First-principles data

compound & space group & theory & volume [Å3/atom] & observed \\
\hline
cubic LiScIrGa & F-43m & r²SCAN & 15.3 & - \\
ZrCuSiAs & P4/nmm & r²SCAN+rVV10 & 16.0 & - \\
tetragonal TiAl2Si & I4/mmm & GGA-PBEsol & 14.7 & - \\
tetragonal lanthanum aluminum germanide & I41md & r²SCAN & 23.6 & volume = 23.23 Å³/atom (diffraction) \\
rhombohedral Y2CF & R-3m & r²SCAN & 17.9 & - \\
orthorhombic TaNiB2 & Pnma & r²SCAN & 9.5 & volume = 9.58 Å³/atom (diffraction) \\
LaO(IO3) & Cc & r²SCAN+D4 & 15.4 & - \\
trigonal KNa2Bi3F12 & P3 & r²SCAN & 13.7 & - \\
monoclinic cesium ozonide & C2/m & r²SCAN & 20.5 & - \\
hexagonal LiMoRh6 & P-6m2 & r²SCAN & 13.6 & - \\
trigonal NiThS2 & P3m1 & r²SCAN & 20.5 & - \\
orthorhombic Li2HgSCl2 & Cmc21 & GGA-PBEsol & 22.8 & - \\
hexagonal Ti6Si2B & P-62m & r²SCAN & 14.6 & volume = 14.86 Å³/atom (diffraction) \\
KUO3F & I4mm & r²SCAN+rVV10 & 19.9 & - \\
CsTh3S4 & R-3m & r²SCAN & 26.8 & - \\
BaS2O7 & C2 & r²SCAN & 14.2 & - \\
monoclinic aluminum niobate & - & r²SCAN & 11.8 & - \\
cubic Ti3ZnN & Pm-3m & GGA-PBEsol & 13.4 & - \\
tetragonal Cu3AuB4Se8 & P-4 & r²SCAN & 17.5 & - \\
rhombohedral PdSnS & R3 & HSE & 19.3 & - \\
orthorhombic LaCu5P3 & Cmcm & r²SCAN & 14.9 & - \\
orthorhombic ordered Cd0.5Zn0.5 & Pnma & r²SCAN & 18.6 & - \\
tetragonal Re2Al & I4/mmm & r²SCAN+rVV10 & 14.1 & - \\
cubic LaPdH3 & Pm-3m & r²SCAN & 11.4 & - \\